Simulation summary

cinnabar cadmium telluride(10-12) by HSE06, as a correction to r2SCAN+rVV10 → ionisation energy by HSE06 5.65 eV, electron affinity by HSE06 at the most stable face 4.59 eV; vs observed: CdTe (F-43m): ionisation energy 5.9 eV (photoemission threshold), electron affinity 4.28 eV